DFT results

[PET-OMat-S (machine-learned potential)] Ta5VC4 (P-3m1): E_form = -0.37 eV/atom
[r2SCAN+rVV10] Hf4W3 (Imm2, orthorhombic) (remark: doubtful: it includes the strain energy of another functional's geometry): E_form = 0.36 eV/atom
[GGA-PBEsol] BiAlSb2 (P-4m2, tetragonal): E_form = 0.17 eV/atom
[GGA-PBE] Au5CuSn2 (Pmm2, orthorhombic) (remark: doubtful: it includes the strain energy of another functional's geometry): E_form = -0.03 eV/atom
[GGA-PBE] BaCaSn2O6 (P4/mmm, tetragonal) (remark: doubtful: it includes the strain energy of another functional's geometry): E_form = -2.19 eV/atom
[PET-OMat-S (machine-learned potential)] Sn3Ge2C (Imm2): E_form = 0.38 eV/atom
[PET-OMat-S (machine-learned potential)] Fe2CoPt (Pmmm, orthorhombic): E_form = -0.10 eV/atom
[PET-OMat-S (machine-learned potential)] HfNbTiN3 (P3m1): E_form = -1.51 eV/atom
[PBE+rVV10L] ordered TiSi0.25Ge0.75 (Cm, monoclinic) (remark: doubtful: it includes the strain energy of another functional's geometry): E_form = -0.46 eV/atom
[GGA-PBE] LaNi4Cu2Al6 (Immm, orthorhombic): E_form = -0.47 eV/atom
[GGA-PBE] indium oxide (P-3m1, trigonal) (remark: doubtful: it includes the strain energy of another functional's geometry): E_form = -1.41 eV/atom; vs experimental value: In2O3 (Ia-3): formation enthalpy -221.3 kcal/mol (298 K)
[PET-OMat-S (machine-learned potential)] Hf2TiNiSi4 (Pm, monoclinic): E_form = -0.52 eV/atom
[GGA-PBEsol] Heusler Ni2MnSn (Fm-3m): E_form = -0.17 eV/atom; vs experimental value: formation enthalpy -118.8 kJ/mol (298 K, direct reaction calorimetry)
[LDA] ordered Ta2.5Nb2.5Si3 (I-4, tetragonal) (remark: doubtful: it includes the strain energy of another functional's geometry): E_form = -0.67 eV/atom
[GGA-PBEsol] Li3TiAl2O6 (C2/m, monoclinic): E_form = -2.72 eV/atom
[GGA-PBEsol] ordered MoAs0.5P0.5 (P-6m2, hexagonal): E_form = -0.52 eV/atom